Calculated properties

Na<sub>2</sub>Te (No. 225), (1 1 0) surface plane, 10.4 Å film by DFT (PBE) => conduction band minimum below the vacuum level 2.59 eV
PbCdSnTe<sub>3</sub> (No. 156), (11-20) surface plane, 4.4 Å film by r2SCAN meta-GGA => conduction band minimum below the vacuum level 3.93 eV
Li<sub>2</sub>SnN<sub>2</sub> (No. 164), (11-20) surface plane, 8.1 Å film by HSE06 hybrid DFT => conduction band minimum below the vacuum level 3.31 eV
CuPt-ordered Ga<sub>2</sub>PAs, (11-20) surface plane, 6.0 Å film by DFT (PBE) => conduction band minimum below the vacuum level 4.78 eV
Ga4AlP5 (I-4m2), (100) surface, 5.8 Å film by PBE+D3(BJ) => conduction band minimum below the vacuum level 5.05 eV
rock-salt KCl, (0 0 1) surface plane, 15.6 Å film by PBE+D3 => conduction band minimum below the vacuum level 1.15 eV; vs observed: KCl (Fm-3m): electron affinity 0.6 eV (published photoelectric threshold minus luminescence-excitation gap)
cubic BAs (F-43m), (110) surface, 11.9 Å film by r2SCAN meta-GGA => conduction band minimum below the vacuum level 4.89 eV
K<sub>2</sub>PtC<sub>2</sub> (No. 164), (11-20) surface plane, 7.6 Å film by HSE06@PBE => conduction band minimum below the vacuum level 2.21 eV
InGaSeTe (No. 8), 2D sheet, 2 layers by HSE06@PBE (remark: doubtful) => conduction band minimum below the vacuum level 4.25 eV
orthorhombic GeS (No. 62), 2D sheet, 2 layers by rev-vdW-DF2 => conduction band minimum below the vacuum level 3.71 eV; vs observed: GeS (Pnma): electron affinity 4.11 eV (photoemission ionisation energy minus band gap)
1T-SnSSe, 2D sheet, 4 layers by PBE+D3 (remark: doubtful) => conduction band minimum below the vacuum level 5.08 eV
MgCd<sub>3</sub>O<sub>4</sub> (No. 8), (0 1 0) surface plane, 5.3 Å film by DFT-LDA => conduction band minimum below the vacuum level 4.95 eV
ZnWO<sub>4</sub> (No. 13), (0 0 1) surface plane, 10.0 Å film by HSE06 hybrid DFT => conduction band minimum below the vacuum level 4.20 eV
2H-GaS, 2D sheet, 3 layers by PBE+rVV10L => conduction band minimum below the vacuum level 4.00 eV
InGa<sub>2</sub>N<sub>3</sub> (No. 44), (0 1 0) surface plane, 15.0 Å film by HSE06@PBE => conduction band minimum below the vacuum level 4.94 eV
AlGaN<sub>2</sub> (No. 156), (11-20) surface plane, 6.3 Å film by DFT (PBEsol) => conduction band minimum below the vacuum level 3.64 eV